First-principles data

Crystal; Space group; System; Method; Remark; Result; experiment
TiS; P-6m2; -; PBEsol; -; V/N 14.3 Å^3/atom; TiS (R-3m): volume 14.86 Å³/atom (diffraction)
TaNiGe; P4/nmm; -; MACE-MPA-0 (machine-learned potential); -; lowest zone-centre optic mode frequency (negative when imaginary) 77.47 1/cm; -
ordered Sn0.25Ge0.25Si0.5O2; P3; +2.4% (0001) biaxial strain; r2SCAN; -; calculated band-gap energy 4.09 eV; -
cristobalite-type BAsO4; I-4; -; MACE-MPA-0 (machine-learned potential); -; ΔHf -1.84 eV atom⁻¹; -
C15 LuAl2; -; -; PBEsol; -; average DOS within approximately ±0.2 eV of the Fermi level 0.586 states/eV per atom; -
wurtzite CdS; P63mc; uniaxial ε_[11-20] = +3%, ε⊥ = 0; r2SCAN; -; calculated smallest valence-to-conduction band gap at the same k-point 1.605 eV; unstrained CdS (wurtzite, P63mc): band gap 2.45 eV (direct)
LaPt3; Pm-3m; -; PBEsol; -; ΔHf -0.81 eV atom⁻¹; -
Al3As2Sb; Imm2; +2.4% uniaxial strain parallel to [100]; LDA; -; V/N 24.5 Å^3/atom; -
rock salt SrSe; -; uniaxial ε_[001] = +2.4%, ε⊥ = 0; GW (G0W0@PBE); -; calculated smallest valence-to-conduction band gap at the same k-point 4.133 eV; unstrained SrSe (NaCl structure, Fm-3m): smallest direct gap 4.47 eV (2 K, at X)
CoGaAl; F-43m; -; PBE; -; lowest zone-centre optic mode frequency (negative when imaginary) 203.8 1/cm; -
In6Se5S; -; sheet, biaxially strained in plane by +1.2%; HSE06@PBE; doubtful; EA 4.24 eV; -
half-Heusler YPdBi; -; +2% uniaxial strain parallel to [110]; PBE; -; lowest zone-centre optic mode frequency (negative when imaginary) 116.9 1/cm; -
ZrNb2MoN4; P2/m; -; LAK; -; average DOS within approximately ±0.2 eV of the Fermi level 0.268 states/eV per atom; -
AsTe; Fm-3m; +1% biaxial strain in the (001) plane; PBEsol; -; "density ρ 6.609 g/cm3; ⟨dNN⟩ 2.915 Å; shortest Te–neighbor distance in the first coordination shell 2.915 Å; distance from Te to its farthest first-shell neighbor 2.954 Å; strain perpendicular to the (001) plane -0.359 %"; -
SnGe2TeS2Se3; -; sheet, lattice parameters set to SnPt2TeS2Se3 values; PBEsol; -; "⟨dNN⟩ 2.542 Å; vertical distance between the top and bottom atoms 3.366 Å; average Ge-site bond length (6 nearest neighbors) 2.600 Å"; -
wurtzite CdSe; -; -; SevenNet-0 (machine-learned potential); -; V/N 30.0 Å^3/atom; volume 28.05 Å³/atom (diffraction)
Tl3SbS3; R3m; -; SevenNet-0 (machine-learned potential); -; V/N 30.1 Å^3/atom; -
hexagonal GaN; -; +1.5% (11-20) biaxial strain; PBE+D3; -; lowest zone-centre optic mode frequency (negative when imaginary) 125.8 1/cm; -
cuprite Cu2O; -; -; PBE; -; harmonic mean of the directional hole effective masses 0.441 m₀; hole mass 0.61 m_e
HfTiTe4; Cmmm; -; PBEsol; -; V/N 29.1 Å^3/atom; -
MnFeNi2; P4/mmm; -3% biaxial strain in the (001) plane; RPBE; -; net magnetization 0.00 μ_B/atom; -
Bi2O3; P42/mcm; -; LDA; -; calculated band-gap energy 0.00 eV; Bi2O3 (phase not stated): band gap 2.8 eV (n-type electrode)
tetragonal CaCl2; -; at 1.5 GPa; SCAN; -; V/N 27.1 Å^3/atom; CaCl2 (Pnnm) at ambient pressure: volume 28.09 Å³/atom (diffraction)
Li2BaTa2O7; I4/mmm; -1.5% uniaxial strain parallel to [110]; r2SCAN; -; V/N 12.0 Å^3/atom; -